Calculated properties

Within r²SCAN, BaMoS4 (space group I41/a, no. 88) (-2% uniaxial strain along [001]) is found to have a hole eff. mass (directional harmonic avg.) of 1.305 m₀, an E(ε) − E(0) of 1.162 meV per atom and a uniaxial stress σ (positive in tension) of -0.600 GPa.
Within GW (G0W0@PBE), cubic perovskite CaHfO3 (space group Pm-3m) is found to have a computed E_gap of 5.2 eV.
Within WC, TaNbC2 (space group P-6m2, no. 187) (at 3 GPa) (remark: doubtful) is found to have a density of states at the Fermi energy of 0.395 states/eV per atom and an average Fermi velocity of 4.454 10⁵ m/s.
Hg4Sb (space group R-3m, no. 166) was studied in PBE, where its N(E) within ~0.2 eV of EF equals 0.397 states/eV per atom.
Si6C5Ge (space group P3m1, no. 156) was studied in SevenNet-0 (machine-learned potential), where its enthalpy of formation equals -0.1 eV per atom.
Within PET-OMat-S (machine-learned potential), La2CoAlO6 (space group P4/mmm, no. 123) is found to have a GH of 113.0 GPa, a VRH Young's modulus of 279.6 GPa, an elastic stiffness constant C11 of 320.7 GPa, an elastic stiffness constant C12 of 101.3 GPa, an elastic stiffness constant C13 of 105.6 GPa and an elastic stiffness constant C33 of 328.9 GPa.
Within PBE, Pt2PdNiSi4 (space group Pm, no. 6) (+2.4% biaxial strain in the (100) plane) is found to have a first-shell Si bond distance (max.) of 2.920 Å and a strain along the (100) plane normal of -1.816 %.
Measurements on unstrained PbI2 (P-3m1) find a band gap of 2.55 eV. 2H-PbI2 (space group P-3m1, no. 164) (-3% biaxial strain in the (0001) plane) was studied in rev-vdW-DF2, where its computed min. direct gap equals 2.194 eV.
Within r²SCAN, HgCdTe2 (space group R3m, no. 160) (on the lattice of HgZnTe2) is found to have a nearest-neighbor distance averaged over all atoms of 2.745 Å and an average Cd-site bond length (4 nearest neighbors) of 2.742 Å.
PtAgCuIn (space group Pmmm, no. 47) was studied in SevenNet-l3i5 (machine-learned potential), where its lowest zone-center optical phonon frequency (negative if imaginary) equals 72.01 cm⁻¹.
cubic SrVO3 (space group Pm-3m) was studied in PBEsol (remark: doubtful), where its maximum spin magnetic moment on a single atom equals 0.254 μ_B.
Within PBEsol, Sn2NF4Cl (space group Pmmm, no. 47) is found to have a N(E) within ~0.2 eV of EF of 0.603 states/eV per atom.
CuRh2O4 (space group Fd-3m, no. 227) (-0.75% uniaxial strain along [110]) was studied in AM05, where its computed E_gap equals 0.0 eV.
TaW3C2 (space group P63/mmc, no. 194) (-2.25% biaxial strain in the (10-10) plane) was studied in PBEsol, where its strain along the (10-10) plane normal equals 2.597 %.
When YAlO3 (Pnma) is measured, the longitudinal speed of sound is 8.13 km/s (at room temperature, from the elastic moduli and density). When YAlO3 (perovskite structure, Pnma) is measured, the transverse speed of sound is 4.57 km/s (polycrystal). Within r²SCAN, cubic perovskite YAlO3 is found to have a VRH Poisson's ratio of 0.221, an aggregate compressional wave velocity VP of 8.885 km s⁻¹, a polycrystalline transverse sound velocity of 5.319 km s⁻¹ and a Debye temperature derived from elastic moduli of 814.0 K.
Within MACE-MPA-0+D3(BJ) (machine-learned potential), In3GaSe4 (space group P3m1, no. 156) (-1% biaxial strain in the (10-10) plane) is found to have an E(ε) − E(0) of 1.028 meV per atom and a mean biaxial stress (tension positive) of -0.588 GPa.
As measured, unstrained NaNO3 (nitratine, R-3c) has a refractive index of 1.5 (at 589 nm, mean refractive index). As measured, unstrained NaNO3 (soda-niter, R-3c) has a size of the birefringence of 0.251 (single crystal, at 589 nm). calcite-type NaNO3 (+1.5% biaxial strain in the (0001) plane) was studied in PBEsol, where its lowest zone-center optical phonon frequency (negative if imaginary) equals 70.55 cm⁻¹, its ⟨ε∞⟩ equals 2.273, its long-wavelength index of refraction (isotropic average) equals 1.508 and its ne − no equals -0.231.
La2Au3Sb (space group Pmm2, no. 25) (+0.5% biaxial strain in the (001) plane) was studied in PET-MAD-S 1.6 (machine-learned potential), where its mean atomic volume equals 26 Å³/atom.
Pb3ZrTi2O9 (space group Pm, no. 6) (+1.6% biaxial strain in the (010) plane) was studied in PBE, where its mean atomic volume equals 15 Å³/atom.
Within PET-OMat-S (machine-learned potential), Hf4Al2CN (space group P-3m1, no. 164) (-2.4% biaxial strain in the (0001) plane, other dimensions held) is found to have an E(ε) − E(0) of 20.65 meV per atom and a mean biaxial stress (tension positive) of -8.951 GPa.
Within r2SCAN+rVV10, RbMg4ScAs4 (space group P2/m, no. 10) is found to have a hole eff. mass (directional harmonic avg.) of 0.248 m₀.
Within PET-MAD-S 1.6 (machine-learned potential), Fe4Co (space group R-3m) (-3.6% biaxial strain in the (0001) plane) is found to have an E(ε) − E(0) of 56.95 meV per atom and a mean biaxial stress (tension positive) of -28.74 GPa.
InGaAlP3 (space group Cm) was studied in PBEsol (remark: without LO-TO splitting), where its maximum zone-center phonon frequency (no LO-TO splitting) equals 424 cm⁻¹.
Measurements on LiBeAs (P4/nmm) find a volume of 14.57 Å³/atom (diffraction). Within PBE, LiBeAs (space group P4/nmm, no. 129) is found to have a mean atomic volume of 15 Å³/atom.
Within PBE, WNbVSi6 (space group P2, no. 3) is found to have a computed E_gap of 0.0 eV.
Within vdW-DF-cx, Hf3Zn (space group Pmm2, no. 25) is found to have a N(E) within ~0.2 eV of EF of 0.869 states/eV per atom.
CsRbCl2 (space group P4/mmm, no. 123) was studied in AM05, where its enthalpy of formation equals -1.9 eV per atom.
Experimentally, SiC (phase not stated) has a density of 3.18 g/cm³ (ceramic, sintered). SiC (space group Imm2, no. 44) was studied in PBE, where its volumetric mass density equals 2.910 g/cm³, its nearest-neighbor distance averaged over all atoms equals 1.753 Å, its unit-cell parameter a equals 3.082 Å, its b-axis lattice constant equals 5.663 Å, its lattice parameter c equals 5.242 Å and its average C-site bond length (4 nearest neighbors) equals 1.841 Å.
SnSiO4 (space group P63, no. 173) was studied in PBEsol, where its computed min. direct gap equals 2.975 eV.
Within PBE, AlGa2P2As (space group Imm2) is found to have a mean atomic volume of 22 Å³/atom.
YAuCu4 (space group F-43m) was studied in SevenNet-l3i5 (machine-learned potential), where its GH equals 38.20 GPa, its VRH Young's modulus equals 103.8 GPa, its elastic stiffness constant C11 equals 165.8 GPa, its elastic stiffness constant C12 equals 100.8 GPa and its elastic stiffness constant C44 equals 42.58 GPa.
Within PBE, Li2NbAsO6 (space group R3) (+3% uniaxial strain along [0001]) (remark: doubtful) is found to have a hole eff. mass (directional harmonic avg.) of 2.283 m₀.